Simulation summary

Crystal  Space group  Case  Functional  Remark  Calculated Eg [eV]  measured
orthorhombic lead(II) chloride  -  geometry: r2SCAN-rVV10  G₀W₀@r²SCAN, plus r²SCAN's shift by spin-orbit coupling  -  5.00  band gap 4.86 eV (orthorhombic, 5 K, from n=1 and n=2 excitons, assumed hydrogenic, exciton series)
rock salt lanthanum antimonide  -  -  BLYP  -  0.00  band gap 0 eV (NaCl type, a metal, no gap)
TlBiTe2 (thallium bismuth telluride)  R-3m  geometry: r2SCAN-rVV10  G₀W₀@r²SCAN  -  0.79  -
monoclinic NaSbS2  C2/c  -  r²SCANh  -  1.72  optical gap 1.73 eV (at room temperature, by diffuse reflectance, on a powder)
ZrTe3O8  Ia-3  -  HSE06, corrected for spin-orbit coupling  -  5.00  -
LiSrAlF6  P-31c  -  r²SCAN+rVV10  -  8.32  optical gap 10.4 eV (optical absorption edge)
Pb2VO2(SeO3)2Cl  P21  structure from r2SCAN relaxation  DD-RSH-CAM with spin-orbit coupling  -  3.50  Pb2VO2(SeO3)2Cl (monoclinic): band gap 2.41 eV
Bi4Ge3O12 (bismuth germanate)  I-43d  structure from r2SCAN relaxation  r²SCAN with spin-orbit coupling  -  3.71  band gap 4.1 eV (eulytite, 298 K, approximate)
Na2Ti3O7  P21/m  on the r2SCAN structure  an optimally tuned hybrid  -  5.59  optical gap 3.7 eV (pristine, undoped, UV-vis diffuse reflectance)
Tl2SeO4 (thallium selenate)  Pnma  -  r²SCANh  -  4.54  -
K2AgVS4  Fddd  geometry: r2SCAN-rVV10  QSGW  -  2.85  -
Cs3Sb2I9  P-3m1  -  HSEsol  -  1.82  band gap 2.05 eV (layered perovskite)
CsYZnSe3  Cmcm  on the r2SCAN+rVV10 structure  QSGW with the vertex  -  4.06  band gap 2.29 eV (orthorhombic, single crystal, (001) face)
Nd2Ti2O7  P21  -  hybrid DFT (HSE06)  4f levels left out  4.63  -
B1 rubidium fluoride  -  structure from r2SCAN relaxation  LC-ωPBE  -  13.25  band gap 10.3 eV
half-Heusler TiNiSn  F-43m  -  HSE06+D3  -  0.64  -
Rb(H2SeO3)(HSeO3)  P212121  -  PBE0  -  6.54  optical gap 4.84 eV (single crystal, 293 K, optical absorption edge)
Ta3N5 (tantalum(V) nitride)  Cmcm  structure from r2SCAN relaxation  G₀W₀@HSE06  -  2.40  -
hexagonal germania  -  -  B3LYP  -  5.51  band gap 6.6 eV (hexagonal, quartz type)
cubic calcium zirconate  Pm-3m  -  PBE+D3  -  3.35  -
rock salt rubidium bromide  -  geometry: r2SCAN-rVV10  r²SCAN with spin-orbit coupling  -  4.82  band gap 7.4 eV (rocksalt)
NdN (neodymium nitride)  Fm-3m  structure from r2SCAN relaxation  CAM-B3LYP  4f levels left out  3.22  -
OsSe2 (osmium diselenide)  Pa-3  -  r²SCAN0  -  1.62  -
NdFeO3 (neodymium orthoferrite)  Pnma  -  HSEsol  4f levels left out  3.52  optical gap 2.06 eV (orthorhombic)
RbCoF3  Pm-3m  -  vdW-DF3-opt2  -  0.51  -
Bi2I4O13  P212121  structure from r2SCAN relaxation  DD-r²SCANH with r²SCAN's spin-orbit coupling  -  4.89  -
Li2In2GeS6  Cc  structure from r2SCAN relaxation  G₀W₀@r²SCAN  -  3.77  band gap 3.45 eV (powder)
Fe2B2O5  P-1  on the r2SCAN+U structure  CAM-B3LYP  -  7.02  band gap 3.6 eV (absorption edge from diffuse reflectance)
rock-salt BaO  Fm-3m  on the r2SCAN structure  r²SCANh  -  3.12  band gap 3.8 eV
Pb5S2I6  C2/m  geometry: r2SCAN-rVV10  G₀W₀@r²SCAN  -  2.82  band gap 1.73 eV (diffuse reflectance)
diamond-cubic germanium  -  structure from r2SCAN relaxation  mBJ  -  0.78  -
orthorhombic cesium lead bromide  -  -  r²SCAN0  -  3.58  -